According to GGA-PBE, Ta2ZrHfO8 (Pmmm) has a near-Fermi-level density of states (DOS, window half-width ≈ 0.4 eV) of 0.377 states/eV per atom. At the r²SCAN+rVV10 level, Mo3ReO12 (Pm) shows a near-Fermi-level density of states (DOS, window half-width ≈ 0.4 eV) of 0.094 states/eV per atom. At the revTPSS level, NbTa6C7 (R-3m) (at 3 GPa) shows a near-Fermi-level density of states (DOS, window half-width ≈ 0.4 eV) of 0.312 states/eV per atom. According to GGA-PBE, Ag9InGeBi (P3m1) has a near-Fermi-level density of states (DOS, window half-width ≈ 0.4 eV) of 0.329 states/eV per atom. At the GGA-PBEsol level, Co8AlTa2Ti (P3m1) shows a near-Fermi-level density of states (DOS, window half-width ≈ 0.4 eV) of 1.246 states/eV per atom, a spin polarization P close to the Fermi level of -12.55 % and a maximum spin magnetic moment on a single atom of 0.547 μ_B. According to GGA-PBEsol, BiSnAu10 (C2) (-1.6% uniaxial strain along [100]) has a near-Fermi-level density of states (DOS, window half-width ≈ 0.4 eV) of 0.307 states/eV per atom. According to GGA-PBEsol, YSc4AlN6 (P4mm) (-2% biaxial strain in the (001) plane) (remark: doubtful: the average over energy may be far from the value at the Fermi level itself, and can even change the other way) has a near-Fermi-level density of states (DOS, window half-width ≈ 0.4 eV) of 0.034 states/eV per atom. According to GGA-PBE, Ni (spins ferromagnetic) has a near-Fermi-level density of states (DOS, window half-width ≈ 0.4 eV) of 1.490 states/eV per atom, a spin polarization P close to the Fermi level of -65.33 % and a maximum spin magnetic moment on a single atom of 0.664 μ_B. Measurements on Ni (Fm-3m) find an ordered moment of 0.6 μB (for Ni, reduced to saturation at 0 K). At the GFN1-xTB (tight binding) level, NbW3S4Se4 (Pm) shows a near-Fermi-level density of states (DOS, window half-width ≈ 0.4 eV) of 0.330 states/eV per atom, a Hill-averaged shear modulus GH of 30.35 GPa, a VRH-averaged elastic modulus E of 77.25 GPa and a Poisson's ratio (Hill) of 0.273. According to DFT-LDA, AlB2N3 (P-6m2) has a near-Fermi-level density of states (DOS, window half-width ≈ 0.4 eV) of 0.096 states/eV per atom. According to PBE+D3(BJ), SbB5N6 (R32) (on the lattice of AlB5N6) (remark: doubtful) has a near-Fermi-level density of states (DOS, window half-width ≈ 0.4 eV) of 0.376 states/eV per atom. At the PW91 level, Co3Fe13 (P4/mmm) shows a near-Fermi-level density of states (DOS, window half-width ≈ 0.4 eV) of 0.740 states/eV per atom, a spin polarization P close to the Fermi level of 7.22 % and a maximum spin magnetic moment on a single atom of 2.529 μ_B. At the r²SCAN level, Ni2Co2Zr3Si5 (Pmm2) (on the lattice of Ti3Co2Ni2Si5) shows a near-Fermi-level density of states (DOS, window half-width ≈ 0.4 eV) of 0.317 states/eV per atom. According to rev-vdW-DF2, Ba2Ti2Fe2As4O (I4/mmm) (remark: doubtful) has a near-Fermi-level density of states (DOS, window half-width ≈ 0.4 eV) of 0.683 states/eV per atom. At the GGA-PBE level, MoZrNb2Ta2N6 (P-6) (on the lattice of Ta2Nb2VMoN6) shows a near-Fermi-level density of states (DOS, window half-width ≈ 0.4 eV) of 0.133 states/eV per atom. At the optB88-vdW level, Cd4IrSr (Pmma) (+3% biaxial strain in the (001) plane) shows a near-Fermi-level density of states (DOS, window half-width ≈ 0.4 eV) of 0.446 states/eV per atom.